First-principles data

- rhombohedral Ba3Sb2O8 [R-3m], -1.2% isotropic strain within the (0001) plane: DFT-PBEsol total energy per atom referenced to zero strain 1.584 meV/atom, mean in-plane stress σ∥ (positive = tensile) -1.250 GPa
- cubic NiAl2 [Fm-3m]: DFT-r2SCAN crystal density 4.174 g/cm^3, mean nearest-neighbour (NN) spacing 2.442 Å, length of lattice vector a 5.639 Å, average Al-site bond length (4 nearest neighbors) 2.442 Å
- hexagonal NaBC [P63/mmc]: DFT (LDA) volume 9.1 Å^3/atom
- orthorhombic TaPdIn [Cmcm]: MACE-MPA-0 (machine-learned potential) G_VRH 45.72 GPa, E_VRH 123.2 GPa, Poisson's ratio νH in the Hill approximation 0.348, vL (polycrystal) 3.953 km s⁻¹, speed of sound (shear waves, polycrystal) 1.910 km s⁻¹, θD from the mean sound velocity 244.9 K
- tetragonal YSnSb2 [P4/mmm]: DFT-r2SCAN (remark: doubtful: the cell and its end members may not have kept one structure) formation energy referenced to the Fm-3m phases of SnSb and YSb 112.3 meV/atom
- tetragonal Ti2RhNi [P4/mmm]: DFT-r2SCAN θD from the mean sound velocity 351.7 K
- triclinic Ga2IClBr4 [P1]: r2SCAN+D3(BJ) formation enthalpy -1.05 eV atom⁻¹
- orthorhombic NbMo4Si [Amm2], uniaxially strained by +2% along [001], zero transverse strain: PET-OMat-S (machine-learned potential) lowest optical phonon frequency at Γ (imaginary shown as negative) 79.48 cm^-1
- hexagonal ZrPtGe [P63mc]: DFT-PBEsol (remark: doubtful) intraband plasma frequency ωp (isotropic average) 2.321 eV, ħω_p,ab 2.541 eV, ħω_p,c 1.803 eV
- Nb3V2Cr [Cmmm]: DFT-HSE06 near-Fermi-level density of states (DOS, window half-width ≈ 0.2 eV) 0.856 states/eV per atom
- SrMgZnAl [F-43m], at 1.5 GPa: DFT (LDA) (remark: without LO-TO splitting) highest phonon wavenumber at q = 0 (without LO–TO splitting) 238 cm^-1
- monoclinic ordered P2Se0.5Te2.5 [C2/m]: PET-OMat-S (machine-learned potential) bulk modulus 32 GPa
- monoclinic Ba6Bi3IBr2 [C2/m]: DFT-r2SCAN (remark: without LO-TO splitting) highest phonon wavenumber at q = 0 (without LO–TO splitting) 105 cm^-1
- MnBiSbO6 [P312]: DFT-PBEsol (remark: doubtful) G_VRH 69.13 GPa, E_VRH 182.3 GPa, maximum phonon frequency at Γ (simulation cell) 508.3 cm^-1, Poisson's ratio νH in the Hill approximation 0.318, vL (polycrystal) 5.880 km s⁻¹, speed of sound (shear waves, polycrystal) 3.035 km s⁻¹
- tetragonal SrAuGe3 [I4mm]: SOGGA volume 20.9 Å^3/atom
- hexagonal ZrPd3Si2 [P6/mmm]: HISS near-Fermi-level density of states (DOS, window half-width ≈ 0.2 eV) 0.729 states/eV per atom
- Mg2Al3InO8 [Cm]: DFT-r2SCAN volume 9.3 Å^3/atom
- rhombohedral LiBeP [R-3m]: DFT-r2SCAN calculated VBM–CBM gap 1.39 eV
- trigonal GaSiO3 [P-31m]: BEEF-vdW volume 11.9 Å^3/atom
- orthorhombic TiW [Imma]: DFT-PBEsol volume 15.8 Å^3/atom
- L12 PtNi3, +1% isotropic strain within the (110) plane: WC net magnetization 0.59 Bohr magnetons per atom [experiment: unstrained PtNi3 (Cu3Au type (L1_2), ordered, Pm-3m): saturation moment per atom = 0.38 μB (annealed, ordered; extrapolated to 0 K)]
- rhombohedral NiAlH6 [R-3]: DFT-PBEsol volume 7.2 Å^3/atom
- tetragonal ordered W1.5Mo1.5Rh [P-4m2]: DFT-HSE06 (remark: doubtful) near-Fermi-level density of states (DOS, window half-width ≈ 0.2 eV) 0.794 states/eV per atom
- rhombohedral SrPbO3 [R-3]: SevenNet-0 (machine-learned potential) formation enthalpy -1.79 eV atom⁻¹ [experiment: SrPbO3 (Pnma): formation enthalpy = -949.4 kJ/mol (powder, 298.15 K, isoperibol solution calorimetry in 6M HCl)]